DFT-HSE06 predicts that Co2 Pd1 Pt1 in P4/mmm, tetragonal (remark: doubtful: the cell isn't fully relaxed; without LO-TO splitting) has a highest zone-center phonon frequency of 216 cm-1. DFT-HSE06 predicts that Ga2 Mg1 Te4 in P-42m, tetragonal (remark: without LO-TO splitting) has a highest zone-center phonon frequency of 266 cm-1. DFT-HSE06 gives Ge1 Si1 Sn1 in P3m1, trigonal ((0001) plane strained biaxially by -2%) (remark: without LO-TO splitting) a highest zone-center phonon frequency of 469 cm-1. DFT-HSE06 gives Au2 In1 Sb1 in Pm, monoclinic (+0.75% uniaxial deformation along [010]) (remark: doubtful: it relaxed to a cell whose proportions differ from the given one's by over 8%; without LO-TO splitting) a highest zone-center phonon frequency of 140 cm-1. BEEF-vdW predicts that Mn1 O1 Zr3 in Pm-3m, cubic (remark: without LO-TO splitting) has a highest zone-center phonon frequency of 512 cm-1. DFT (LDA) predicts that H5NBr2 in Imm2 (remark: without LO-TO splitting) has a highest zone-center phonon frequency of 3125 cm-1. DFT-r2SCAN predicts that Ag1 Na1 Se6 Sr2 Y2 in Amm2, orthorhombic (remark: without LO-TO splitting) has a highest zone-center phonon frequency of 283 cm-1. DFT-PBEsol predicts that Ga5AlN4As2 in P3m1 (on the lattice of Ga5AlN4P2) (remark: without LO-TO splitting) has a highest zone-center phonon frequency of 642 cm-1. PET-MAD-S 1.6 (machine-learned potential) predicts that Ba1 Si1 Sn1 Sr1 Zn2 in P3m1, trigonal (remark: without LO-TO splitting) has a highest zone-center phonon frequency of 225 cm-1. DFT-PBEsol gives Ge1 Pd1 Ti1 in P-62m, hexagonal (+3.6% biaxial (0001) strain at constant perpendicular cell length) (remark: without LO-TO splitting) a highest zone-center phonon frequency of 228 cm-1. DFT-r2SCAN gives ordered AlP<sub>0.5</sub>Sb<sub>0.5</sub> in P3m1, trigonal ((0001) plane strained biaxially by +2%) (remark: without LO-TO splitting) a highest zone-center phonon frequency of 410 cm-1. HSE06+D3(BJ) gives Sc2SiGeSe6 in R3 (-1.5% biaxial strain in the (0001) plane) (remark: without LO-TO splitting) a highest zone-center phonon frequency of 483 cm-1. DFT-PBEsol predicts that Sc2GaAl2N5 in I-4m2 (on the lattice of In2GaAl2N5) (remark: without LO-TO splitting) has a highest zone-center phonon frequency of 724 cm-1. PBEsol+D3(BJ) predicts that AuAlS2 in P63/mmc (remark: without LO-TO splitting) has a highest zone-center phonon frequency of 522 cm-1. DFT-PBEsol predicts that Cs2RbWF6 in Fm-3m (remark: without LO-TO splitting) has a highest zone-center phonon frequency of 529 cm-1. DFT-PBEsol gives Ag2 Al1 Sn1 in P4/mmm, tetragonal (remark: without LO-TO splitting) a highest zone-center phonon frequency of 206 cm-1. DFT-r2SCAN gives Ba2 O9 V3 in P2<sub>1</sub>, monoclinic (+1.5% uniaxial deformation along [001]) (remark: without LO-TO splitting) a highest zone-center phonon frequency of 944 cm-1. DFT-PBEsol gives ordered Mg<sub>0.2</sub>Cd<sub>0.8</sub>Te in I-4m2, tetragonal (-3% biaxial (001) strain at constant perpendicular cell length) (remark: without LO-TO splitting) a highest zone-center phonon frequency of 291 cm-1. DFT-HSE06 predicts that Cl4 Se1 Te3 Zr2 in Cm, monoclinic (applied [100]–[010] shear of +1.5%) (remark: without LO-TO splitting) has a highest zone-center phonon frequency of 287 cm-1. SevenNet-l3i5 (machine-learned potential) gives K1 Nb1 O3 in P4mm, tetragonal (-2% uniaxial deformation along [001]) (remark: without LO-TO splitting) a highest zone-center phonon frequency of 588 cm-1. When unstrained K1 Nb1 O3 (orthorhombic perovskite, Amm2) is measured, the highest zone-centre phonon is 602 cm⁻¹ (ceramic, 300 K, Raman scattering). DFT (LDA) predicts that Ca6 O2 Se3 in C2/m, monoclinic ((001) plane strained biaxially by +1%) (remark: without LO-TO splitting) has a highest zone-center phonon frequency of 311 cm-1. DFT-HSE06 gives Mn1 S2 Sc2 Se2 in P1, triclinic (remark: without LO-TO splitting) a highest zone-center phonon frequency of 342 cm-1. DFT-r2SCAN gives Lu1 O8 V2 Y1 in I-4, tetragonal (remark: without LO-TO splitting) a highest zone-center phonon frequency of 845 cm-1. r²SCAN+rVV10 gives Cl4 O1 Os1 Tl1 in C2/m, monoclinic (remark: without LO-TO splitting) a highest zone-center phonon frequency of 781 cm-1.